Compound & Space group & System & Theory & Calculated smallest direct gap [eV] & observed \\
\hline
Ga₂GeSiO₇ & Cm, monoclinic & at the lattice parameters of In₂GeSiO₇ & GW (G0W0 from PBE) & 3.403 & - \\
vacancy-ordered double perovskite cesium hexachlorostannate & Fm-3m, cubic & - & optB88-vdW & 2.593 & optical gap = 4.89 eV (powder, diffuse reflectance) \\
Y3CF5 & P-62m & at 2 GPa & HSE06@PBE & 2.180 & - \\
ordered Ge₀.₅Si₀.₅O₂ & P2₁/c, monoclinic & - & DFT (LDA) & 2.420 & - \\